Simulation summary

compound & space group & system & functional & result & measured \\
\hline
Tl₂Hg₃Se₃S & Cc & - & hybrid DFT (HSE06) & computed least direct gap 2.08 eV & - \\
iron scandium sulfide FeSc₂S₄ & Fd-3m & - & DFT-PBE & density 3.15 g/cm³; energy above competing phases 114 meV/atom; cohesive energy 5.04 eV/atom; states at Fermi level 1.23 per eV per atom & - \\
cubic antiperovskite K₃OI & - & - & hybrid DFT (HSE06) & computed band gap 2.4 eV & - \\
Be₂OF₂ & I-4m2 & - & DFT (r2SCAN) & net moment 0.0 μB per atom & - \\
barium zirconium sulfide Ba₃Zr₂S₇ & I4/mmm & - & DFT-PBE & volume 27 Å³ per atom & volume 26.55 Å³/atom (295 K, diffraction) \\
bismuth cadmium sulfide Bi₂CdS₄ & Fd-3m & - & r²SCAN+rVV10 & net moment 0.0 μB per atom & - \\
vanadyl molybdate & P4/n & - & r²SCAN+U+rVV10 & energy of formation -2.1 eV per atom & - \\
lithium calcium arsenide Li₂CaAs₂ & I4/mmm & - & r²SCAN+rVV10 & density 3.59 g/cm³; energy above competing phases 25 meV/atom; cohesive energy 3.26 eV/atom; states at Fermi level 0.10 per eV per atom & - \\
Pb2SnF6 & Cmcm & - & DFT-PBE & density 6.32 g/cm³; cohesive energy 4.10 eV/atom & - \\
layered alpha-lithium aluminate & - & - & DD-r²SCANH & computed band gap 11.0 eV & - \\
Cs2Nb3Tc3Te6 & P-6 & - & r²SCAN+rVV10 & volume 29 Å³ per atom & - \\
CsTl2LaO5 & P4/mmm & - & DFT (r2SCAN) & density 8.08 g/cm³; energy above competing phases 22 meV/atom; cohesive energy 4.27 eV/atom; states at Fermi level 0.03 per eV per atom & - \\
neptunium hexaboride & Pm-3m & - & DFT-PBE & net moment 0.0 μB per atom & - \\
scandium magnesium palladium silicide ScMgPd₄Si₄ & P4/mmm & non-spin-polarized & DFT (r2SCAN) & energy of formation -0.7 eV per atom & - \\
lead iron oxide Pb₂Fe₂O₅ & I4/mmm & - & r²SCAN with spin-orbit coupling, self-consistent & self-consistent anisotropy constant K in r2SCAN -1.85 MJ/m³; self-consistent anisotropy energy per magnetic atom in r2SCAN -0.893 meV & - \\
cesium iodide & Fm-3m & - & r²SCAN+U & computed least direct gap 4.48 eV & CsI (B2 (CsCl type), Pm-3m): band gap 6.4 eV (at zero pressure) \\